DFT results

With strained cells' stresses (r2SCAN+rVV10), we obtain for beta-InSe (P63/mmc) a longitudinal modulus used as AMSET input of 48 GPa.

Calculations on SnW₂O₆ (P4₂/mnm, tetragonal) with r2SCAN+U yield a magnetic moment of 0.0 μB/atom.

With r²SCAN, we obtain for a HgZn₃Sb₈(103) slab (P2₁, monoclinic) a γ_surf of 0.4 J m-2.

With r²SCAN, we obtain for V₂MoTc (Fm3̄m, cubic) a heat of formation of -0.3 eV per atom.

With HSE06, we obtain for Sr₂RuC₁₈H₁₈Cl₆ (P3̄, trigonal) a calculated band gap of 2.5 eV.

Calculations on MoTc₂Si (P4/mmm, tetragonal) (spin-orbit: if heavy) with r2SCAN with the coupling to phonons yield a Sommerfeld constant from r2SCAN with any spin-orbit coupling correction included of 9.93 mJ/(mol K²).

Calculations on the (112) surface of Mg2Cu2SnGe (P-4m2) with r2SCAN+rVV10 yield a γ_surf of 1.2 J m-2.

When MgCd (Pmma) is measured, the volume is 21.31 Å³/atom (diffraction). Calculations on MgCd (Pmma) with r²SCAN yield a mean atomic volume of 21 Å3/atom.